We ran DFT (PBEsol) on YSc2InN4 [P2/m] ((001) biaxial strain, ε = +3.6%) and found that its volume per atom is 13.0 Å3/atom.
We ran DFT (PBE) on Cs2TlBiBr6 [Fm-3m] and found that its volume per atom is 44.2 Å3/atom.
When HfTiSi2 [P21/m] (-0.8% uniaxial strain along [001]) is calculated with DFT (PBEsol), the volume per atom is 15.6 Å3/atom.
We ran DFT (PBE) on Ag2InSn [Cmmm] ((010) biaxial strain, ε = +2%) and found that its volume per atom is 21.9 Å3/atom.
When body-centered cubic Au is calculated with DFT-LDA, the volume per atom is 16.6 Å3/atom. As measured, Au (Fm-3m) has a volume of 16.96 Å³/atom (diffraction).
When Cs2AuMnCl6 [P-3m1] (at 8 GPa) is calculated with DFT (PBE), the volume per atom is 23.0 Å3/atom.
When WS3 [Pm-3m] is calculated with DFT-LDA, the volume per atom is 24.5 Å3/atom.
We ran DFT (PBE) on Zr2Ag [I4/mmm] (+2% uniaxial strain along [100]) and found that its volume per atom is 21.6 Å3/atom. Experimentally, unstrained Zr2Ag (I4/mmm) has a volume of 21.08 Å³/atom (diffraction).
We ran EAM (force field) on AlCu [Pm-3m] and found that its volume per atom is 14.0 Å3/atom. When AlCu (C2/m) is measured, the volume is 14.03 Å³/atom (diffraction).
When Cd3SnTe4 [P4/mmm] is calculated with DFT (PBE), the volume per atom is 29.7 Å3/atom.
When Ag2ZnSiSe4 [I-4] (+1% uniaxial strain along [100]) is calculated with MACE-MPA-0 (machine-learned potential), the volume per atom is 25.0 Å3/atom.
When HfGe3O8 [Immm] is calculated with DFT (PBE), the volume per atom is 10.6 Å3/atom.
We ran DFT (PBE) on Ti2NbTa2C5 [R3m] ((0001) biaxial strain, ε = -1.5%) and found that its volume per atom is 10.6 Å3/atom.
We ran PBE+D3(BJ) on HfTiBr5Cl3 [P1] and found that its volume per atom is 29.2 Å3/atom.
We ran DFT (PBE) on cubic BaSnO3 [Pm-3m] (-0.5% axial strain in the [001] direction) and found that its volume per atom is 14.6 Å3/atom. Experimentally, unstrained BaSnO3 (Pm-3m) has a volume of 13.87 Å³/atom (diffraction).
We ran DFT (PBE) on ScVSi2 [Pmn21] (-2% biaxial strain in the (001) plane) and found that its volume per atom is 15.0 Å3/atom.
When ordered HgS0.5Te0.5 [P-4m2] is calculated with DFT-LDA, the volume per atom is 29.1 Å3/atom.
We ran PET-MAD-S 1.6 (machine-learned potential) on In2Ga2P3Sb [Pm] and found that its volume per atom is 24.8 Å3/atom.
We ran DFT (PBE) on MnFeNi [P3m1] and found that its volume per atom is 10.7 Å3/atom.
We ran DFT (PBEsol) on wurtzite CdS (+2% axial strain in the [11-20] direction) and found that its volume per atom is 24.9 Å3/atom. As measured, unstrained CdS (P63mc) has a volume of 25.12 Å³/atom (diffraction).
When In2GaAlP4 [R3m] (at 1 GPa) is calculated with GFN1-xTB (tight binding), the volume per atom is 23.6 Å3/atom.
When alpha-RuP4 [P21/c] is calculated with PET-MAD-S 1.6 (machine-learned potential), the volume per atom is 15.7 Å3/atom. Experimentally, RuP4 (P-1) has a volume of 15.44 Å³/atom (diffraction).
We ran DFT (PBE) on ScYAlN3 [P3m1] and found that its volume per atom is 11.6 Å3/atom.
We ran PET-OMat-S (machine-learned potential) on shandite (Ni3Pb2S2) ((0001) biaxial strain, ε = -2%) and found that its volume per atom is 17.8 Å3/atom. Experimentally, unstrained Ni3Pb2S2 (R-3m) has a volume of 17.51 Å³/atom (diffraction).
We ran SevenNet-0+D3(BJ) (machine-learned potential) on wurtzite MgTe [P63mc] and found that its volume per atom is 33.0 Å3/atom. When MgTe (P63mc) is measured, the volume is 33.00 Å³/atom (diffraction).
When ScLuTa2O8 [P2] (-1.5% axial strain in the [001] direction) is calculated with DFT (PBE), the volume per atom is 12.3 Å3/atom.
We ran DFT (PBE) on BaCuF4 [Cmc21] (+3% biaxial strain in the (001) plane) and found that its volume per atom is 15.6 Å3/atom. Experimentally, unstrained BaCuF4 (Cmc21) has a volume of 14.46 Å³/atom (diffraction).
We ran optB88-vdW on Ag2AuSn [P3m1] (at 8 GPa) and found that its volume per atom is 18.7 Å3/atom.
We ran DFT (PBE) on NbMo [Cmmm] and found that its volume per atom is 16.9 Å3/atom.
When stannite Cu2ZnGeTe4 is calculated with CHGNet 0.3.0 (machine-learned potential), the volume per atom is 28.0 Å3/atom.
When InAlN2 [Pmn21] (+3% biaxial strain in the (001) plane) is calculated with DFT (PBE), the volume per atom is 13.6 Å3/atom.
We ran DFT (PBEsol) on HgGeSb2 [R3m] and found that its volume per atom is 31.6 Å3/atom.